DFT results

MoTe4Ti (space group P-3m1, #164) was studied in rev-vdW-DF2, where its volumetric mass density equals 6.971 g/cm³, its nearest-neighbor distance averaged over all atoms equals 2.758 Å, its a equals 3.656 Å, its c-axis length equals 13.46 Å and its mean distance d_avg of the 6 nearest atoms from the Mo site equals 2.763 Å.
Ca2HfO6Sn (space group Fm-3m, #225) was studied in HSE06@PBE, where its calculated VBM–CBM gap equals 5.44 eV.
Within GGA-PBEsol, rock-salt titanium nitride (space group Fm-3m, #225) (remark: without LO-TO splitting) is found to have a highest-frequency Γ mode without LO–TO splitting of 537 cm^-1.
Within HSE, a two-dimensional crystal of GeHgTe2 (ε_biax = +2.4% in plane) is found to have a calculated VBM–CBM gap of 0.56 eV.
Within GGA-PBEsol, GaInN2 (space group P3m1, #156) (uniaxially strained by +1.5% along [1-100], zero transverse strain) (remark: doubtful: the gap is so narrow that the bands may be inverted) is found to have an effective mass of electrons of 0.05 m_0.
Within GGA-PBEsol, GeSi3 (space group P-4m2) is found to have a G_VRH of 58.22 GPa, a VRH Young's modulus of 141.7 GPa, a C11 of 168.7 GPa, a C12 of 28.05 GPa and a C13 of 53.94 GPa.
Within MS2, rock-salt tin carbide is found to have a DOS near E_F (about ±0.2 eV) of 0.384 states/eV per atom and a mean Fermi velocity ⟨v_F⟩ of 6.466 10⁵ m/s.
Within GGA-PBE, CaFeH6Mg (space group F-43m, #216) is found to have a volume per atom of 8.4 Å^3/atom.
Within DFT-LDA, calcite-type magnesium carbonate is found to have an effective mass of electrons of 1.15 m_0.
GeF4 (space group I4/mmm) (at 2 GPa) was studied in r²SCAN+D3(BJ), where its volume per atom equals 10.7 Å^3/atom. When GeF4 (I-43m) at ambient pressure is measured, the volume is 16.50 Å³/atom (diffraction).
Within r²SCAN, Hf2KLuSe6 (space group Amm2, #38) is found to have an effective mass of electrons of 0.62 m_0.
Within AM05, GeNi6Si5 (space group Pmm2, #25) is found to have a DOS near E_F (about ±0.4 eV) of 0.284 states/eV per atom.